When A15 V3Sn (Pm-3n) (-1.5% biaxial strain in the (111) plane) is calculated with DFT (r2SCAN), the average volume per atom is 14.9 Å3/atom. As measured, unstrained V3Sn (Pm-3n) has a volume of 15.44 Å³/atom (diffraction).

When hexagonal ordered BBr₁.₅I₁.₅ (P-6) (under 3 GPa) is calculated with r2SCAN+rVV10, the calculated smallest direct gap is 2.615 eV.

We ran MACE-MPA-0 (machine-learned potential) on cubic OTiZr₃ (Pm-3m) and found that its average volume per atom is 17.9 Å3/atom.

We ran DFT (PBEsol) on hexagonal CsCoCl₃ (cesium cobalt trichloride) (P6₃/mmc) ((0001) biaxial strain, ε = +2.25%) and found that its average volume per atom is 26.4 Å3/atom. When unstrained CsCoCl3 (P63/mmc) is measured, the volume is 27.09 Å³/atom (diffraction).

When CsCdCO3F (P-6m2) is calculated with DFT (PBEsol), the average volume per atom is 15.6 Å3/atom.

When cubic SeO₂ (selenium(IV) oxide) (Fm-3m) is calculated with rev-vdW-DF2, the calculated smallest direct gap is 1.330 eV.

When tetragonal Mo₅Nb₂ (I4/mmm) (uniaxial [110] strain of +1.6%) is calculated with DFT (r2SCAN), the average volume per atom is 16.3 Å3/atom.

We ran hybrid DFT (HSE06) on ZrO2 (Pca21) (+1.5% shear strain between [010] and [100]) and found that its calculated smallest direct gap is 5.700 eV, its directional harmonic mean hole mass ⟨1/mh*⟩⁻¹ is 1.878 m_e, its energy relative to the unstrained structure is 0.989 meV/atom and its σ_shear is 1.866 GPa. In experiments on unstrained ZrO2 (monoclinic, P21/c), the smallest direct gap is 5.3 eV (electron energy loss spectroscopy).

When rhombohedral As₂CaFeO₆ (R3) is calculated with PET-OMat-S (machine-learned potential) (remark: without LO-TO splitting), the ω_max(Γ) is 695 cm-1.

When tetragonal Ga₅PdRu₄ (P4/mmm) is calculated with hybrid DFT (HSE06), the stiffness matrix element C33 is 347.9 GPa, the stiffness matrix element C44 is 93.13 GPa, the isotropic Poisson ratio (VRH) is 0.293, the longitudinal wave velocity of the polycrystalline aggregate is 5.734 km s⁻¹, the aggregate shear-wave velocity VS is 3.104 km s⁻¹ and the Debye temperature from elastic constants is 431.9 K.

When GaAlSTeSe (P1) (-0.5% biaxial strain in the (100) plane) is calculated with DFT (r2SCAN), the length of lattice vector a is 6.902 Å, the length of lattice vector b is 7.985 Å, the c-axis lattice parameter is 10.45 Å, the D_calc is 4.188 g/cm3, the mean nearest-neighbor separation is 2.336 Å and the minimum first-shell distance around Ga is 2.208 Å.

We ran DFT (r2SCAN) on trigonal Cl₆CsMnV (P312) and found that its average DOS within approximately ±0.2 eV of the Fermi level is 0.630 states/eV per atom, its spin polarization near the Fermi level is 100 % and its largest local spin magnetic moment μ_spin is 4.457 μ_B.

When tetragonal NiRu₂W₃ (P4/mmm) is calculated with hybrid DFT (HSE06) (remark: without LO-TO splitting), the ω_max(Γ) is 219 cm-1.

We ran GAM on TiSi3VC5 (P3m1) (on the lattice of TiSi3TaC5) and found that its total magnetic moment per atom is 0.09 μB per atom.

We ran GFN1-xTB (tight binding) on tetragonal As₄BiIn₈P₂Sb (I-42m) (remark: without LO-TO splitting) and found that its ω_max(Γ) is 319 cm-1.

We ran DFT (PBEsol) on orthorhombic palladium monosilicide and found that its E_form is -0.63 eV per atom. When it is measured, the formation enthalpy is -54 kJ/mol.

We ran N12 on Cd3SnSe3Te (Amm2) and found that its E_form is -0.33 eV per atom.

We ran GFN1-xTB (tight binding) on WSi4C5 (R3m) (remark: without LO-TO splitting) and found that its ω_max(Γ) is 779 cm-1.

We ran PBEsol+SOC on monoclinic O₄₇W₁₇ (P2/m) and found that its average DOS within approximately ±0.4 eV of the Fermi level is 0.214 states/eV per atom.

When Cd3HgS2Se2 (R3m) (+1.6% biaxial strain in the (11-20) plane, other dimensions held) is calculated with hybrid DFT (HSE06), the calculated smallest direct gap is 1.065 eV, the energy relative to the unstrained structure is 4.622 meV/atom and the mean in-plane stress (negative in compression) is 1.860 GPa.

We ran PBEsol+DMFT on orthorhombic Ru₂Si₄Ti₃V (Amm2) (uniaxial [010] strain of +1.5%) and found that its maximum dynamically screened moment of a d shell in the paramagnetic state is 0.852 μ_B, its max. instantaneous d moment is 2.055 μ_B and its quasiparticle mass enhancement is 1.507.

When monoclinic Cl₆GeMn₂ (C2/m) (fixed Mn₂GeBr₆ cell) is calculated with MVS, the total magnetic moment per atom is 1.11 μB per atom.

When orthorhombic Al₅Au₃ (Pmmm) is calculated with MACE-MPA-0 (machine-learned potential), the E_form is -0.20 eV per atom.

When tetragonal Ag₃Ni₄Si (P4/mmm) (under 9 GPa) is calculated with DFT (PBEsol), the average volume per atom is 12.2 Å3/atom.

When rhombohedral AlInS₃ (R3c) ((0001) biaxial strain, ε = +1%) is calculated with GW (G0W0 from PBE), the calculated energy gap is 2.43 eV.

We ran optB88-vdW on CePtPO (P4/nmm) and found that its average DOS within approximately ±0.2 eV of the Fermi level is 1.578 states/eV per atom.

We ran WC on cubic Ba₂O₆ScSr (Fm-3m) (under 2 GPa) and found that its average DOS within approximately ±0.2 eV of the Fermi level is 1.538 states/eV per atom.

When tetragonal Cu₂GaTe₄Zn (I-4) (uniaxial [100] strain of -0.5%) is calculated with hybrid DFT (HSE06), the calculated energy gap is 0.00 eV.

We ran DFT (PBEsol) on SrMgCoGa2 (P4/mmm) (spins ferromagnetic) and found that its calculated energy gap is 0.00 eV.

We ran WC on tetragonal AgCo (P4/nmm) and found that its total magnetic moment per atom is 0.82 μB per atom.

We ran DFT (PBEsol) on tetragonal AuNi₂Zn (P4/mmm) (under 5 GPa) and found that its average DOS within approximately ±0.2 eV of the Fermi level is 0.949 states/eV per atom, its average band velocity magnitude at EF is 2.736 10⁵ m/s, its spin polarization near the Fermi level is -38.82 % and its largest local spin magnetic moment μ_spin is 0.233 μ_B.

We ran HSE06+D3 on monoclinic C₅FeO₅ (C2/c) (under 1.5 GPa) and found that its average electron effective mass is 3.13 m_e.